First-principles data

| Formula | Space group | System | Functional | Cell volume per atom [A^3/atom] | measured |
|---|---|---|---|---|---|
| Ru3WO8 | Immm | - | SevenNet-l3i5 (machine-learned potential) | 11 | - |
| PdIn | Pnma | - | TM | 18 | - |
| Mo2 Ta1 W5 | I4/mmm, no. 139 | - | EAM (force field) | 16 | - |
| half-Heusler HfPdSn | F-43m, no. 216 | under an applied pressure of 0.5 GPa | BEEF-vdW | 22 | HfPdSn (F-43m) at ambient pressure: volume = 20.83 Å³/atom (diffraction) |
| HfZrTa2Si2 | I4mm | - | PET-OMAD-S (machine-learned potential) | 18 | - |
| C3 Nb2 Ta3 V1 | P3m1, no. 156 | - | LDA | 13 | - |
| Al1 Ca2 Si1 | Cmcm, no. 63 | - | GGA-PBEsol | 23 | - |
| Pd1 Sn1 | P6<sub>3</sub>/mmc, no. 194 | - | SG4 | 20 | Pd1 Sn1 (Pnma): volume = 18.74 Å³/atom (diffraction) |